DFT results

DSH gives substitutional Fe on the Se site ($\mathrm{Fe_{Se}}$) in SrSeO$_3$ (space group Pnma) (sublattice concentration 1/8) a theoretical widest gap near the Fermi level of 3.760 eV, a theoretical gap between filled and empty levels of 3.760 eV, a net spin moment of the cell of 4 μB and a largest spin moment on one atom of 3.730 μB.

LDA predicts that CsCO3 (space group R-3c) (remark: doubtful: a missing or small moment may come from starting with too little spin, or none) has a theoretical widest gap near the Fermi level of 4.804 eV and a theoretical gap between filled and empty levels of 0.000 eV.

HSE gives substitutional Mn on the Sn site ($\mathrm{Mn_{Sn}}$) in Sr$_2$SnO$_4$ (space group Cmce) (sublattice concentration 1/4) a theoretical widest gap near the Fermi level of 3.723 eV, a theoretical gap between filled and empty levels of 3.723 eV, a net spin moment of the cell of 3 μB and a largest spin moment on one atom of 2.774 μB. Experiment gives undoped Sr2SnO4 (Cmce) an optical gap of 4.6 eV (roughly, at an unstated temperature, by optical absorption).

PBE0@PBE gives a neutral S-on-Pt antisite defect ($\mathrm{S_{Pt}}$) in SnPtS$_4$ (space group P3m1) (supercell of 24 atoms) (remark: doubtful) a theoretical widest gap near the Fermi level of 1.356 eV and a theoretical gap between filled and empty levels of 1.356 eV.

r²SCAN predicts that substitutional Si on the In site ($\mathrm{Si_{In}}$) in h-YInO$_3$ (sublattice concentration 1/6) has a theoretical widest gap near the Fermi level of 2.682 eV and a theoretical gap between filled and empty levels of 0.000 eV. As measured, undoped YInO3 (P63cm) has a band gap of 3.8 eV (powder, diffuse reflectance edge).

HSE gives a neutral Cr interstitial in AgCrTiS4 (space group P2/m) (28-atom cell) (remark: doubtful) a theoretical widest gap near the Fermi level of 0.599 eV.

GGA-PBEsol gives substitutional Cd on the Ag site ($\mathrm{Cd_{Ag}}$) in AgInSiSe$_4$ (space group I-4) (with 12.5% cadmium) a theoretical widest gap near the Fermi level of 1.044 eV and a theoretical gap between filled and empty levels of 0.000 eV.

r²SCAN predicts that AgIF6 (space group Fm-3m) has a theoretical widest gap near the Fermi level of 2.262 eV and a theoretical gap between filled and empty levels of 2.262 eV.

DD-r2SCANH gives Br substituting for O (2-fold site) in palmierite-type Ba3Nb2O8 (space group R-3m) (1 in 16) a theoretical widest gap near the Fermi level of 4.539 eV, a net spin moment of the cell of 1 μB and a largest spin moment on one atom of 0.689 μB.

r2SCAN+D3(BJ) predicts that neutral O in an interstitial position ($\mathrm{O_{i}}$) in ordered In$_{0.5}$Ga$_{0.5}$F$_3$ (space group P-31c) (supercell of 48 atoms) (remark: doubtful: the cell isn't fully relaxed) has a theoretical widest gap near the Fermi level of 3.730 eV and a theoretical gap between filled and empty levels of 3.730 eV.

HSE predicts that substitutional Te on the S site ($\mathrm{Te_{S}}$) (site 2 of 4) in Cu$_2$ZnSiS$_4$ (space group Pc) (sublattice concentration 1/16) has a theoretical widest gap near the Fermi level of 2.839 eV and a theoretical gap between filled and empty levels of 2.839 eV. Experiment gives undoped Cu2ZnSiS4 (α, orthorhombic) a band gap of 3.25 eV.

r²SCAN predicts that a neutral Nb-site vacancy ($\mathrm{V_{Nb}}$) in KAl$_2$NbO$_6$ (space group C2/c) (supercell of 40 atoms) has a theoretical widest gap near the Fermi level of 2.587 eV and a theoretical gap between filled and empty levels of 0.038 eV.

TM predicts that Ga8Te3Se5 (space group Cm) has a theoretical widest gap near the Fermi level of 0.866 eV and a theoretical gap between filled and empty levels of 0.866 eV.

r²SCAN predicts that substitutional As on the Pb site ($\mathrm{As_{Pb}}$) (5-fold site) in ordered Cs$_{0.75}$Na$_{0.25}$Pb (space group P2$_1$/m) (sublattice concentration 1/16) has a theoretical widest gap near the Fermi level of 0.203 eV and a theoretical gap between filled and empty levels of 0.000 eV.

sX-LDA gives substitutional Ni on the Al site ($\mathrm{Ni_{Al}}$) in rhombohedral LaAlO$_3$ (space group R-3c) (with 7.14% nickel) a theoretical widest gap near the Fermi level of 4.182 eV, a theoretical gap between filled and empty levels of 0.768 eV, a net spin moment of the cell of 1 μB and a largest spin moment on one atom of 1.536 μB. Measurements on undoped LaAlO3 (R-3c) find a band gap of 5.6 eV (single crystal, optical measurement).

GGA-PBEsol gives a neutral S-site vacancy ($\mathrm{V_{S}}$) (site 1 of 3) in RbTlS$_5$ (space group Cm) (supercell of 28 atoms) a theoretical widest gap near the Fermi level of 1.265 eV and a theoretical gap between filled and empty levels of 1.265 eV.